Ti7NbC4 in R3m / r2SCAN meta-GGA (remark: doubtful) / phonon-limited basal-plane resistivity at room temperature: 65.95 μΩ cm / c-axis resistivity due to electron-phonon scattering at room temperature: 81.91 μΩ cm / EPC constant λ: 0.493 / conduction-electron mean free path at room temperature: 6.830 nm
AuAg2Zn in I-4m2, No. 119, in the AuCu2Zn lattice / GGA-PBEsol / phonon-limited basal-plane resistivity at room temperature: 3.081 μΩ cm / c-axis resistivity due to electron-phonon scattering at room temperature: 2.650 μΩ cm / EPC constant λ: 0.206 / conduction-electron mean free path at room temperature: 28.77 nm
WPt5 in R32, No. 155 / r2SCAN meta-GGA / phonon-limited basal-plane resistivity at room temperature: 41.53 μΩ cm / c-axis resistivity due to electron-phonon scattering at room temperature: 52.76 μΩ cm / EPC constant λ: 0.525 / conduction-electron mean free path at room temperature: 3.436 nm
TaAg3 in P-6m2, No. 187 / GGA-PBEsol / phonon-limited basal-plane resistivity at room temperature: 10.89 μΩ cm / c-axis resistivity due to electron-phonon scattering at room temperature: 28.44 μΩ cm / EPC constant λ: 0.458 / conduction-electron mean free path at room temperature: 9.694 nm
Ca3AgMg2 in P4/mmm, No. 123 / r2SCAN meta-GGA / phonon-limited basal-plane resistivity at room temperature: 11.84 μΩ cm / c-axis resistivity due to electron-phonon scattering at room temperature: 13.29 μΩ cm / EPC constant λ: 0.312 / conduction-electron mean free path at room temperature: 10.15 nm
Hf2PdAl3 in R-3m, on the lattice of Hf2NiAl3 / r2SCAN meta-GGA / phonon-limited basal-plane resistivity at room temperature: 31.22 μΩ cm / c-axis resistivity due to electron-phonon scattering at room temperature: 19.24 μΩ cm / EPC constant λ: 0.310 / conduction-electron mean free path at room temperature: 6.394 nm
SrMgZrPt2 in I-4m2 / r2SCAN meta-GGA / phonon-limited basal-plane resistivity at room temperature: 46.00 μΩ cm / c-axis resistivity due to electron-phonon scattering at room temperature: 54.62 μΩ cm / EPC constant λ: 0.413 / conduction-electron mean free path at room temperature: 4.247 nm
MgZrCd in P4/nmm, No. 129 / r2SCAN meta-GGA / phonon-limited basal-plane resistivity at room temperature: 22.93 μΩ cm / c-axis resistivity due to electron-phonon scattering at room temperature: 62.41 μΩ cm / EPC constant λ: 0.660 / conduction-electron mean free path at room temperature: 8.439 nm
V3N2 in R-3c, No. 167, in the Nb3N2 lattice / GGA-PBEsol (remark: doubtful) / phonon-limited basal-plane resistivity at room temperature: 174.0 μΩ cm / c-axis resistivity due to electron-phonon scattering at room temperature: 153.3 μΩ cm / EPC constant λ: 0.980 / conduction-electron mean free path at room temperature: 0.957 nm
Hf3TiCN3 in P3m1, No. 156 / r2SCAN meta-GGA / phonon-limited basal-plane resistivity at room temperature: 42.00 μΩ cm / c-axis resistivity due to electron-phonon scattering at room temperature: 18.75 μΩ cm / EPC constant λ: 0.555 / conduction-electron mean free path at room temperature: 5.423 nm
Ta2ZrN3 in P-62c, No. 190 / r2SCAN meta-GGA / phonon-limited basal-plane resistivity at room temperature: 34.49 μΩ cm / c-axis resistivity due to electron-phonon scattering at room temperature: 21.27 μΩ cm / EPC constant λ: 0.353 / conduction-electron mean free path at room temperature: 8.158 nm
delafossite PdCoO2, 10 GPa / r2SCAN meta-GGA / phonon-limited basal-plane resistivity at room temperature: 2.482 μΩ cm / c-axis resistivity due to electron-phonon scattering at room temperature: 1013 μΩ cm / EPC constant λ: 0.053 / conduction-electron mean free path at room temperature: 62.34 nm [measured: PdCoO2 (R-3m) at ambient pressure: resistivity = 1070 μΩ cm (single crystal, along c, 300 K); PdCoO2 (delafossite 3R, R-3m): resistivity = 3.1 μΩ cm (in the basal plane, 295 K, four-wire transport on focused-ion-beam-patterned crystal)]
Au2AgCu in P4/mmm, No. 123 / r2SCAN meta-GGA / phonon-limited basal-plane resistivity at room temperature: 2.597 μΩ cm / c-axis resistivity due to electron-phonon scattering at room temperature: 3.618 μΩ cm / EPC constant λ: 0.189 / conduction-electron mean free path at room temperature: 32.07 nm
D019 Mg3Y / GGA-PBEsol / phonon-limited basal-plane resistivity at room temperature: 34.90 μΩ cm / c-axis resistivity due to electron-phonon scattering at room temperature: 37.54 μΩ cm / EPC constant λ: 0.366 / conduction-electron mean free path at room temperature: 4.936 nm
ordered In0.5Ga0.5Te in P4/mmm, No. 123, 1.5 GPa / r2SCAN meta-GGA / phonon-limited basal-plane resistivity at room temperature: 26.56 μΩ cm / c-axis resistivity due to electron-phonon scattering at room temperature: 26.97 μΩ cm / EPC constant λ: 0.925 / conduction-electron mean free path at room temperature: 6.370 nm
Ni2CuAl2 in P3m1, No. 156 / r2SCAN meta-GGA / phonon-limited basal-plane resistivity at room temperature: 10.13 μΩ cm / c-axis resistivity due to electron-phonon scattering at room temperature: 23.01 μΩ cm / EPC constant λ: 0.458 / conduction-electron mean free path at room temperature: 7.113 nm